Calculated properties

- Mg₂LiInS₄ (I4̄2m): MACE-MPA-0 (machine-learned potential) Voigt–Reuss–Hill shear modulus 20.28 GPa, VRH Young's modulus 53.20 GPa, second-order elastic constant C11 61.16 GPa, second-order elastic constant C12 38.58 GPa, second-order elastic constant C13 40.01 GPa, second-order elastic constant C33 64.54 GPa
- TiVB4 (Immm): GGA-PBEsol resistivity ρ at 300 K 6.8 micro-ohm cm
- Zr₂N₂Se (P3̄m1): GGA-PBEsol lowest zone-center optical phonon frequency (negative if imaginary) 128.9 1/cm, direction-averaged lattice contribution to the thermal conductivity at room temperature 15.87 W m⁻¹ K⁻¹, in-plane (⊥ c) lattice thermal conductivity at room temperature 18.46 W m⁻¹ K⁻¹, c-axis lattice thermal conductivity at room temperature 10.67 W m⁻¹ K⁻¹, orientation-averaged phonon thermal conductivity at room temperature for isotopically pure material 17.32 W m⁻¹ K⁻¹
- Ni₂Ge (P6₃/mmc): r²SCAN (remark: without LO-TO splitting) top zone-centre optical mode 297 1/cm
- NbTi (Cmmm), on the lattice of NbAl: HSE12 N(E) within ~0.2 eV of EF 0.986 states/eV per atom, average vF 4.919 10⁵ m/s
- LaInO₃ (P6₃/mmc), -3% uniaxial strain along [11-20]: r2SCAN+SOC atomic volume 15.6 Å³ per atom [lab value: unstrained LaInO3 (Pnma): volume 13.97 Å³/atom (295 K, diffraction)]
- PSeCl (P3m1): MS0 effective mass of electrons 0.31 m_0
- KRhTe₂ (P3̄m1): OFR2 directional harmonic mean hole mass ⟨1/mh*⟩⁻¹ 0.693 m_0
- BiVO₄ (C2/m): r²SCAN enthalpy of formation -2.05 eV per atom
- YRh₂B₂C (I4/mmm): r2SCAN-L atomic volume 12.4 Å³ per atom
- MgHgZn2O4 (P3m1): MACE-MPA-0+D3(BJ) (machine-learned potential) atomic volume 13.3 Å³ per atom
- BaTiF₆ (Cmme): r2SCAN+D3(BJ) (remark: doubtful) directional harmonic mean hole mass ⟨1/mh*⟩⁻¹ 2.260 m_0
- kesterite Cu₂ZnSnS₄, -4.5% uniaxial strain along [001]: PET-OMat-S+D3(BJ) (machine-learned potential) strain energy 5.053 meV atom⁻¹, applied uniaxial stress (σ > 0 for tension) -1.709 GPa
- Ge3Se2Te (C2/c): r²SCAN atomic volume 23.9 Å³ per atom
- Al₄N₃P (Pmm2): PET-MAD-S 1.6 (machine-learned potential) Voigt–Reuss–Hill shear modulus 93.84 GPa, VRH Young's modulus 234.6 GPa, Poisson's ratio from the Hill-averaged bulk and shear moduli 0.250, hardness (Vickers, empirical estimate) 14.17 GPa, polycrystalline longitudinal elastic wave velocity vl 9.637 km/s, polycrystalline transverse sound velocity 5.566 km/s
- PdPtNi2GeSi (P4mm), -2.4% uniaxial strain along [110]: PBEsol+DMFT highest long-lived on-site d-electron moment in the paramagnetic (PM) phase 0.016 Bohr magnetons, largest instantaneous d-shell magnetic moment 0.957 Bohr magnetons, m*/m_band 1.102
- CoCu₂In₂ (P3m1), at 4 GPa: GGA-PBEsol volumetric strain -3.218 %
- Ba (Cmcm): PET-OMAD-S (machine-learned potential) (remark: without LO-TO splitting) top zone-centre optical mode 81 1/cm
- Nb₂Ru (P3̄m1): r2SCAN+D3(BJ) enthalpy of formation -0.28 eV per atom
- HfIrPtNi (Pmmm): HSE06 (remark: doubtful: the cells may be in different spin or electronic states, so their differences needn't come from the stated change) bulk modulus K 222 GPa
- CsAlTe₂ (C2): HSE06 calculated E_gap 2.97 eV
- MgGa₂Se₂Te₂ (P1): GGA-PBEsol directional harmonic mean hole mass ⟨1/mh*⟩⁻¹ 0.583 m_0, Voigt–Reuss–Hill shear modulus 16.62 GPa, VRH Young's modulus 42.32 GPa, Poisson's ratio from the Hill-averaged bulk and shear moduli 0.273, polycrystalline longitudinal elastic wave velocity vl 3.313 km/s
- Hg₃BeSe₂Te₂ (Pmm2): GGA-PBEsol mass per unit volume 7.576 g/cm^3, average nearest-neighbor distance ⟨dNN⟩ 2.529 Å, cell parameter a 4.244 Å, unit-cell edge length b 8.644 Å, c lattice constant 6.118 Å, average of the 4 shortest interatomic distances from the Be site 2.400 Å
- Ta4Al2CN (P-3m1): GGA-PBEsol lowest zone-center optical phonon frequency (negative if imaginary) 63.89 1/cm, phonon contribution to the basal-plane electrical resistivity at room temperature 14.06 micro-ohm cm, 300 K lattice-scattering resistivity along c 84.12 micro-ohm cm, e-ph coupling constant 0.282, mean free path of electrons at room temperature 10.54 nm